Computed values

- B1 calcium monotelluride(100) surface: r²SCAN valence band maximum below the vacuum level 4.87 eV
- calcite-type gallium orthoborate(101̄4) surface: r²SCAN valence band maximum below the vacuum level 7.77 eV
- rock-salt manganous sulfide(100) surface: r²SCAN+rVV10 valence band maximum below the vacuum level 5.04 eV
- LiYCd₂Te₄(0001) surface in P3̄m1: r²SCAN+rVV10 valence band maximum below the vacuum level 4.59 eV
- CdSiSb₂(110) surface in I4̄2d: r²SCAN valence band maximum below the vacuum level 4.92 eV
- ZrTiTa₄O₈N₄(121) surface in P1̄: r²SCAN valence band maximum below the vacuum level 6.76 eV
- IrBO₃(101̄4) surface in R3̄c: r²SCAN valence band maximum below the vacuum level 5.65 eV
- Pb2Bi2Te2Se2S in P-3m1, (0001) surface: r²SCAN+rVV10 valence band maximum below the vacuum level 5.61 eV
- chalcopyrite MgSnAs₂(110) surface: r²SCAN+rVV10 valence band maximum below the vacuum level 5.43 eV
- Li₂HfP₂(0001) surface in P3̄m1: r²SCAN+rVV10 valence band maximum below the vacuum level 2.54 eV
- ferric niobate(001) surface in C2/m: r²SCAN+U valence band maximum below the vacuum level 6.73 eV
- rock-salt cadmium monosulfide(100) surface: r²SCAN valence band maximum below the vacuum level 5.45 eV; vs expt.: CdS (P63mc): ionisation energy 7.26 eV (photoemission)